Simulation summary

crystal & symmetry & case & method & remark & result & expt. \\
\hline
TaNO(110) & C2/m & t_film = 11.1 Å & DFT (PBEsol) & - & average nearest-neighbor distance ⟨dNN⟩ 1.908 Å; z_max − z_min of the slab's atomic positions 10.14 Å; minimum distance between any two atoms 1.847 Å & - \\
InGa3AlSb5 & Imm2 & - & DFT (PBE) & - & lattice constant a 4.469 Å; b lattice parameter 4.471 Å; lattice parameter c 31.38 Å & - \\
HfZrPtS6 & - & neutral Hf-on-Pt antisite in a sheet, 36-atom cell, from the pure elements & DFT (PBE) & - & ΔEf -4.15 eV & - \\
scotlandite (lead sulfite) & - & - & HSE06@PBE & - & computed band-gap energy 4.43 eV & - \\
HgLiTe & Pnma & - & PET-OMAD-S (machine-learned potential) & - & cell volume per atom 23.2 Å³ per atom & - \\
LuScGe2O7 & C2 & - & DFT (PBE) & - & CBM effective mass 0.46 m_e & - \\
Sn2Ge2Se3Te & Pm & - & rev-vdW-DF2 & - & CBM effective mass 0.33 m_e & - \\
InSb3Se3Te3 & R3m & Sn substituting for Sb (site 2 of 3), 8.33% Sn & PBE+D3(BJ) & - & lattice constant a 4.154 Å; lattice parameter c 56.88 Å; doped-site bond distance d_avg, averaged over the 6 nearest neighbours 2.967 Å; ΔV_atom/V_atom -0.300 % & - \\
CoCuSn2 & P-3m1 & V_Co^{0} center, 36 atoms/cell & r2SCAN meta-GGA & - & DOS within ~0.4 eV of EF 0.580 states/eV per atom & - \\
CuCd2ScS4 & I-42m & - & DFT (PBEsol) & - & density 4.274 g/cm3; average nearest-neighbor distance ⟨dNN⟩ 2.370 Å; lattice constant a 5.619 Å; lattice parameter c 11.36 Å; Cd–neighbour distance averaged over the 4 closest atoms 2.520 Å & - \\
SnGe & Pmma & neutral Ge vacancy, 32-atom cell & r2SCAN meta-GGA & - & avg. 1NN radial relaxation around the defect (+ outward, − inward) -0.406 Å; largest host-atom relaxation distance 0.621 Å & - \\
AsSbSe3 & Pnma & Si_Sb center, 1 in every 8 substituted & HSE06@PBE & - & net spin magnetization integrated over the cell 0.996 Bohr magnetons; largest local spin magnetic moment μ_spin 0.168 Bohr magnetons & - \\
half-Heusler titanium cobalt antimonide & F-43m & V_Co^{0} center, 24-atom supercell, elemental reference states & DFT (PBE) & - & ΔEf 2.22 eV & - \\
SnGe7Se5TeS2 & Pm & - & DFT-LDA & doubtful: it includes the strain energy of another functional's geometry & ΔE_mix vs. Pm SnGe7Se5Te3 and Pm SnGe7Se5S3 2.343 meV atom⁻¹ & - \\
β-cesium chromium trichloride & - & - & PBEsol+U & not the ground state & largest local spin magnetic moment μ_spin 3.754 Bohr magnetons & CsCrCl3 (phase not stated): ordered moment = 3.2 μB (for Cr, neutron diffraction) \\
zirconium digermanide(001) & Cmcm & t_film = 9.4 Å & PET-MAD-S 1.6 (machine-learned potential) & - & surface energy σ 1.33 J/m2 & - \\
ordered Hf0.5Ti0.5Si(010) & P2_1/m & t_film = 7.4 Å & DFT (PBE) & - & DOS within ~0.2 eV of EF 0.576 states/eV per atom & - \\
ordered Mg0.8Zn0.2O & R-3m & V_Zn^{0} center, 40-atom supercell, elemental reference states & SevenNet-0+D3(BJ) (machine-learned potential) & - & ΔEf 4.75 eV & - \\
germanium phosphide & C2/m & sheet, 1L & DFT-LDA & - & E_vac − E_CBM 4.03 eV & - \\
SnGeO4 & I-4m2 & (100) surface, 7.8 Å film & DFT (PBEsol) & doubtful: it includes the strain energy of another functional's geometry & surface energy σ 0.82 J/m2 & - \\
monoclinic InGaO3(001) & C2/m & t_film = 5.9 Å & DFT (PBEsol) & - & valence band maximum below the vacuum level 6.66 eV & - \\
stishovite (SiO2) & P42/mnm & (110) surface, 8.9 Å film & HSE06@PBE & - & E_vac − E_CBM 3.52 eV & SiO2 (amorphous): electron affinity = 0.9 eV (298 K) \\
ZnTe & F-43m & (110) surface, 10.9 Å film & HSE06@PBE & - & valence band maximum below the vacuum level 5.68 eV & ionisation energy = 5.76 eV ((110) face) \\
SrPd3O4 & Pm-3n & N substituting for O, 1 in 16 & DFT (PBEsol) & - & DOS within ~0.4 eV of EF 0.303 states/eV per atom & - \\